First-principles data

hexagonal Cl5Sb (space group P6_3/mmc, no. 194) (scheme: TS, parts: molecules) was studied in PBE+TS, where its volume in PBE+TS equals 33.49 Å³ per atom and its lattice energy in PBE+TS equals 49.5 kJ/mol. When it is measured, the volume is 32.43 Å³/atom (diffraction).